Simulation summary

La₂S₃ (Pnma, #62) was studied in BEEF-vdW, where its V/N equals 26 Å³/atom. In the lab, La2S3 (Pnma) shows a volume of 25.78 Å³/atom (diffraction). Within r²SCAN+D3, OsGe₂ (C2/m, #12) is found to have a V/N of 16 Å³/atom. ZnEuGeS₄ (Fddd, #70) was studied in PBE+D3, where its V/N equals 22 Å³/atom. Experimentally, it has a volume of 23.04 Å³/atom (296 K, diffraction). Within PET-OMat (a learned potential that was trained on PBE), at its own relaxed structure and not DFT's, C15 Ir₂Sc is found to have a V/N of 17 Å³/atom. As measured, it has a volume of 16.53 Å³/atom (diffraction).